Computed values

At the MACE-MPA-0 (machine-learned potential) level, Ga2AlB2P5 [Cm] shows an atomic volume of 16.8 Å^3/atom.
At the DFT-PBEsol level, orthorhombic Cu2GeSe3 ((001) in-plane biaxial strain of -0.5%) shows an atomic volume of 21.1 Å^3/atom. As measured, unstrained Cu2GeSe3 (Cc) has a volume of 21.48 Å³/atom (293 K, diffraction).